Computed values

* C2TiV2 (space group Immm, #71), (010) surface, 6.0 Å thick layer: DFT (LDA) N(E) within ~0.2 eV of E_F 0.740 states/eV per atom
* GaS6Y3 (space group Cmc2_1, #36): DD-r²SCANH calculated largest E_g near the Fermi energy 3.537 eV, calculated HOMO-LUMO energy gap ΔE_HL 3.537 eV [lab value: band gap = 2.88 eV (powder, optical absorption edge)]
* Hf3RhCu2, (110) film, about 9 Å thick ({110} on the underlying cubic axes), with Ag for the outermost Cu: vdW-DF3-opt1 WF 4.41 eV
* Pt7Sn3 (space group C2/m, #12), (100) surface, 15.2 Å thick layer: DFT-PBEsol WF 4.49 eV
* MnNi2 (space group I4_1/amd, #141), (001) surface, 16.2 Å thick layer: DFT-r2SCAN magnetic moment 1.65 μ_B/atom
* MnNiSn (space group P63/mmc): DFT-PBEsol volume 14.3 Å^3/atom
* AgBaSi (space group Immm, #71), (100) surface, 6.7 Å thick layer: r²SCAN+SOC N(E) within ~0.2 eV of E_F 0.633 states/eV per atom
* AsSTh (space group P4/nmm, #129), (100) surface, 7.9 Å thick layer: DFT-HSE06 calculated band-gap energy 0.78 eV